{"formula": "cadmium tin phosphide chalcopyrite", "case": "+6.75% shear strain between [001] and [100]", "xc": "PBEsol", "energy relative to the unstrained structure [meV atom⁻¹]": 14.61, "τ_shear [GPa]": 2.769}
{"formula": "La6MoO12", "sg": "No. 148", "case": "-0.75% biaxial strain in the (10-10) plane", "xc": "PBEsol", "calculated band gap [eV]": 2.43}
{"formula": "TaPd2Ni", "sg": "P4/mmm", "xc": "r²SCAN+rVV10", "mean density of states in a window of roughly ±0.2 eV centred on EF [states/eV per atom]": 1.186, "mean Fermi velocity ⟨vF⟩ [10⁵ m/s]": 2.165, "spin polarization near the Fermi level [%]": 45.35, "maximum site-projected spin moment [Bohr magnetons]": 0.324}
{"formula": "LaAgPt2Zn2", "sg": "No. 66", "xc": "r2SCAN", "remark": "doubtful", "mean density of states in a window of roughly ±0.4 eV centred on EF [states/eV per atom]": 0.423}
{"formula": "Pb3Ge5", "sg": "No. 160", "xc": "vdW-DF-C09", "calculated band gap [eV]": 0.00}
{"formula": "Mg3ZnSeTe3", "sg": "No. 8", "case": "+0.75% biaxial strain in the (100) plane", "xc": "DSH", "calculated band gap [eV]": 3.09}
{"formula": "Ba2CdB2O6", "sg": "No. 12", "xc": "r2SCAN", "softest optical mode frequency at q = 0 (negative if unstable) [cm-1]": 84.34, "mean high-frequency relative permittivity": 3.364, "mean long-wavelength refractive index": 1.834}
{"formula": "CrFeCoSi", "sg": "No. 216", "xc": "BLYP", "magnetic moment [μB/atom]": 0.75, "observed": "CrFeCoSi (alloy, Fm-3m): saturation moment per atom 0.705 μB (saturation magnetization)"}
{"formula": "TaMoRhPt", "sg": "Pmmm", "xc": "r2SCAN", "mean density of states in a window of roughly ±0.2 eV centred on EF [states/eV per atom]": 0.468, "mean Fermi velocity ⟨vF⟩ [10⁵ m/s]": 6.589}
{"formula": "CdPb3Se3Te", "sg": "R3m", "xc": "PBEsol+U", "cell volume per atom [A^3/atom]": 30.7}
{"formula": "Ti4TaAg3", "sg": "No. 123", "xc": "r2SCAN", "formation enthalpy [eV atom⁻¹]": 0.08}
{"formula": "Ag2Pd3Sn2", "sg": "No. 160", "xc": "r2SCAN", "cell volume per atom [A^3/atom]": 18.3}
{"formula": "CaMgRb2I6", "sg": "Pm", "xc": "HISS", "calculated band gap [eV]": 4.36}
{"formula": "PtGe2", "sg": "Pnnm", "case": "+1.2% uniaxial strain along [001]", "xc": "HSE12", "mean density of states in a window of roughly ±0.2 eV centred on EF [states/eV per atom]": 0.245, "energy relative to the unstrained structure [meV atom⁻¹]": 1.269, "uniaxial stress (tension positive) [GPa]": 1.608}
{"formula": "HfSnO4", "sg": "No. 65", "xc": "PBEsol", "remark": "without LO-TO splitting", "highest Γ-point phonon frequency [cm-1]": 760}
{"formula": "CaCd2Ga2N4", "sg": "No. 8", "xc": "PBEsol", "formation enthalpy [eV atom⁻¹]": -0.20}
{"formula": "Mg2Zn3STe4", "sg": "No. 160", "case": "+1% biaxial strain in the (11-20) plane", "xc": "r2SCAN", "static k value": 9.3}
{"formula": "rock-salt GaN", "sg": "Fm-3m", "xc": "r2SCAN", "Hill-averaged Poisson ratio": 0.226, "longitudinal sound speed in the polycrystalline material [km/s]": 7.939, "vt (polycrystal) [km/s]": 4.723, "ΘD (elastic) [K]": 737.0, "observed": "GaN (P63mc): longitudinal speed of sound 7.799 km/s (single crystal, average of measured single-crystal elastic constants), transverse speed of sound 4.444 km/s (single crystal, average of measured single-crystal elastic constants); GaN (wurtzite, P63mc): Poisson's ratio 0.23, Debye temperature 600 K"}
{"formula": "Hf2NbV5S12", "sg": "No. 1", "case": "+2.4% biaxial strain in the (001) plane", "xc": "HSE06", "calculated band gap [eV]": 1.35}
{"formula": "HfPt2Ni", "sg": "No. 123", "xc": "r2SCAN", "formation enthalpy [eV atom⁻¹]": -0.96}
{"formula": "TiAg3", "sg": "No. 194", "xc": "LAK", "magnetic moment [μB/atom]": 0.42}
{"formula": "Pt5Au", "sg": "No. 123", "case": "+2.4% biaxial strain in the (001) plane", "xc": "HSE06", "mean density of states in a window of roughly ±0.2 eV centred on EF [states/eV per atom]": 0.817, "avg. in-plane stress (+ = tension) [GPa]": -1.255}
{"formula": "MnGa4", "sg": "No. 229", "case": "+2% biaxial strain in the (111) plane", "xc": "rVV10", "mean density of states in a window of roughly ±0.4 eV centred on EF [states/eV per atom]": 0.419, "maximum site-projected spin moment [Bohr magnetons]": 1.177, "observed": "MnGa4 (Im-3m): ordered moment 0.8 μB (for Mn, at 1.5 K, by neutron powder diffraction, on a polycrystal)"}
{"formula": "YScGe2O7", "sg": "No. 5", "case": "-1.6% biaxial strain in the (001) plane", "xc": "HSE06", "calculated minimum direct energy gap [eV]": 6.116, "energy relative to the unstrained structure [meV atom⁻¹]": 4.361, "avg. in-plane stress (+ = tension) [GPa]": -3.369}